ordered Ge0.5625Si0.4375 in Pmm2 / AM05 / calculated largest spacing between adjacent energy levels near the Fermi level 0.339 eV / calculated highest occupied to lowest unoccupied eigenvalue gap 0.339 eV
CaCu3O4 in Cmmm / B3LYP (remark: doubtful) / calculated largest spacing between adjacent energy levels near the Fermi level 2.463 eV / calculated highest occupied to lowest unoccupied eigenvalue gap 2.463 eV / largest single-site spin moment (m_max) 0.614 Bohr magnetons
Sr2ZnNSb in P2_1/m, neutral Sb antisite on the Zn site (Sb_{Zn}), 30-atom cell / HSE06 / calculated largest spacing between adjacent energy levels near the Fermi level 0.448 eV / calculated highest occupied to lowest unoccupied eigenvalue gap 0.448 eV / total magnetic moment per cell 1 Bohr magnetons / largest single-site spin moment (m_max) 0.177 Bohr magnetons
alpha-calcium fluoride, W at the Ca position (W_{Ca}), 1 in 8 / PBE0 / calculated largest spacing between adjacent energy levels near the Fermi level 4.915 eV / calculated highest occupied to lowest unoccupied eigenvalue gap 2.595 eV / total magnetic moment per cell 4 Bohr magnetons / largest single-site spin moment (m_max) 2.376 Bohr magnetons; vs experimental value: undoped CaF2 (Fm-3m): band gap = 12.6 eV
chalcopyrite zinc tin phosphide, Ge at the Sn position (Ge_{Sn}), 1 in 10 / HSE12s+SOC / calculated largest spacing between adjacent energy levels near the Fermi level 1.800 eV / calculated highest occupied to lowest unoccupied eigenvalue gap 1.800 eV; vs experimental value: undoped ZnSnP2 (chalcopyrite, I-42d): band gap = 1.45 eV
ordered YSc0.5In0.5N2 in C2/m, neutral missing Y atom (v_{Y}) (site 2 of 2), 32-atom cell / r2SCAN+D3(BJ) / calculated largest spacing between adjacent energy levels near the Fermi level 1.205 eV / calculated highest occupied to lowest unoccupied eigenvalue gap 0.000 eV
TiPtS3Se in Cm, neutral missing Ti atom (v_{Ti}), 36-atom cell / HSE06+D3(BJ) / calculated largest spacing between adjacent energy levels near the Fermi level 0.599 eV / calculated highest occupied to lowest unoccupied eigenvalue gap 0.474 eV
ordered In0.75Ga0.25P0.375As0.625 in P1, neutral missing P atom (v_{P}) (next to 2 Ga and 2 In), 32-atom cell / HSE06 / calculated largest spacing between adjacent energy levels near the Fermi level 0.501 eV / calculated highest occupied to lowest unoccupied eigenvalue gap 0.000 eV
YScCu2O4 in P-3m1, Ni at the Cu position (Ni_{Cu}), 1 in 8 / r2SCAN / calculated largest spacing between adjacent energy levels near the Fermi level 1.627 eV / calculated highest occupied to lowest unoccupied eigenvalue gap 0.000 eV
CaMgRuH6 in F-43m / evGW0@PBEsol / calculated largest spacing between adjacent energy levels near the Fermi level 4.057 eV / calculated highest occupied to lowest unoccupied eigenvalue gap 4.057 eV
Cs2KRhF6 in Fm-3m, neutral Cs-on-K antisite, 40-atom cell / DD-RSH-CAM / calculated largest spacing between adjacent energy levels near the Fermi level 9.044 eV / calculated highest occupied to lowest unoccupied eigenvalue gap 9.044 eV
Ba4BiI5 in Immm / DD-RSH-CAM / calculated largest spacing between adjacent energy levels near the Fermi level 2.382 eV / calculated highest occupied to lowest unoccupied eigenvalue gap 2.382 eV
cubic Hf3N4 in I-43d, Ni substituting for Hf, 1 in 12 / HSE06 (remark: doubtful: the moment doesn't fit the electron count, so bands are partly filled on this k-mesh) / calculated largest spacing between adjacent energy levels near the Fermi level 0.423 eV / calculated highest occupied to lowest unoccupied eigenvalue gap 0.000 eV / total magnetic moment per cell 1.25 Bohr magnetons / largest single-site spin moment (m_max) 1.381 Bohr magnetons; vs experimental value: undoped Hf3N4 (cubic (c-Hf3N4), I-43d): band gap = 1.8 eV
ordered In0.25Al0.75P0.25As0.75 in Pmm2, Ga at the Al position (Ga_{Al}) (site 3 of 3), 1 in 12 / PBEsol / calculated largest spacing between adjacent energy levels near the Fermi level 1.180 eV / calculated highest occupied to lowest unoccupied eigenvalue gap 1.180 eV
B1 zinc oxide, neutral missing O atom (v_{O}), 32-atom cell / DD-PBE0 / calculated largest spacing between adjacent energy levels near the Fermi level 2.518 eV / calculated highest occupied to lowest unoccupied eigenvalue gap 2.518 eV; vs experimental value: undoped ZnO (P63mc): band gap = 3.24 eV (powder, diffuse reflectance)
K2HfH6 in P-62m, rubidium substituting for potassium, 25% Rb / PBEsol / calculated largest spacing between adjacent energy levels near the Fermi level 3.630 eV / calculated highest occupied to lowest unoccupied eigenvalue gap 3.630 eV
NaSrVF6 in P312, neutral F interstitial (F_{i}), 27-atom cell / PBEsol / calculated largest spacing between adjacent energy levels near the Fermi level 3.087 eV / calculated highest occupied to lowest unoccupied eigenvalue gap 0.000 eV
monoclinic ZrO2 in P21/c, Ru substituting for Zr, 6.25% Ru / BLYP (remark: doubtful) / calculated largest spacing between adjacent energy levels near the Fermi level 1.442 eV; vs experimental value: undoped ZrO2 (monoclinic, P21/c): band gap = 5.83 eV (direct)
zinc metasilicate ilmenite, Fe at the Si position (Fe_{Si}), 1 in 8 / DD-RSH-CAM (remark: doubtful: the run may have ended in a false, metastable or unconverged electronic or spin state) / calculated largest spacing between adjacent energy levels near the Fermi level 4.339 eV / calculated highest occupied to lowest unoccupied eigenvalue gap 4.339 eV / total magnetic moment per cell 2 Bohr magnetons / largest single-site spin moment (m_max) 2.741 Bohr magnetons
Ba2Mn2As2O in C2/m / HSE06 / calculated largest spacing between adjacent energy levels near the Fermi level 1.631 eV / calculated highest occupied to lowest unoccupied eigenvalue gap 1.631 eV / largest single-site spin moment (m_max) 4.004 Bohr magnetons
selenium dioxide in P2_12_12_1 / DD-r2SCANH / calculated largest spacing between adjacent energy levels near the Fermi level 5.931 eV / calculated highest occupied to lowest unoccupied eigenvalue gap 5.931 eV
Cs2SeF2Cl4 in I4/mmm, Sb at the Se position (Sb_{Se}), 1 in 4 / AM05 / calculated largest spacing between adjacent energy levels near the Fermi level 1.207 eV / calculated highest occupied to lowest unoccupied eigenvalue gap 0.234 eV
Ga3N2P in Imm2, Te substituting for P, 1 in 5 / HSE06 / calculated largest spacing between adjacent energy levels near the Fermi level 0.600 eV / calculated highest occupied to lowest unoccupied eigenvalue gap 0.000 eV
ordered Sc0.5In0.5N in C2/c, neutral missing N atom (v_{N}) (next to 4 In and 2 Sc), 32-atom cell / r2SCAN+D3(BJ)-ATM / calculated largest spacing between adjacent energy levels near the Fermi level 0.642 eV / calculated highest occupied to lowest unoccupied eigenvalue gap 0.000 eV
HfGeO4 in I41/a, Pd substituting for Hf, 1 in 8 / GW (G₀W₀@r2SCAN) (remark: doubtful) / calculated largest spacing between adjacent energy levels near the Fermi level 2.791 eV
ordered Ba0.75Ca0.25F2 in I4/mmm, neutral missing Ba atom (v_{Ba}) (site 1 of 2), 24-atom cell / HSE06 / calculated largest spacing between adjacent energy levels near the Fermi level 8.145 eV / calculated highest occupied to lowest unoccupied eigenvalue gap 0.000 eV / total magnetic moment per cell 2 Bohr magnetons / largest single-site spin moment (m_max) 0.181 Bohr magnetons
Rb2CrH5 in P4/mmm, Ni at the Cr position (Ni_{Cr}), 1 in 4 / vdW-DF2 (remark: not the ground state) / calculated largest spacing between adjacent energy levels near the Fermi level 0.852 eV / calculated highest occupied to lowest unoccupied eigenvalue gap 0.852 eV
ordered Ga0.375Al0.625As in Pmm2, Hg at the Ga position (Hg_{Ga}) (site 1 of 2), 1 in 6 / r2SCAN / calculated largest spacing between adjacent energy levels near the Fermi level 1.326 eV / calculated highest occupied to lowest unoccupied eigenvalue gap 0.000 eV
Ba2V3O9 in P21 / SOGGA11-X / calculated largest spacing between adjacent energy levels near the Fermi level 5.775 eV / calculated highest occupied to lowest unoccupied eigenvalue gap 5.775 eV / largest single-site spin moment (m_max) 1.014 Bohr magnetons
RbK2P in Fm-3m / DD-r2SCANH / calculated largest spacing between adjacent energy levels near the Fermi level 2.346 eV / calculated highest occupied to lowest unoccupied eigenvalue gap 2.346 eV
Ag2TiF6 in P-31m / HSE06 / calculated largest spacing between adjacent energy levels near the Fermi level 4.412 eV / calculated highest occupied to lowest unoccupied eigenvalue gap 4.412 eV
Mg2GaPN4 in Pmn21, Cu substituting for Mg, 25% Cu / r2SCAN+rVV10 / calculated largest spacing between adjacent energy levels near the Fermi level 2.036 eV / calculated highest occupied to lowest unoccupied eigenvalue gap 0.000 eV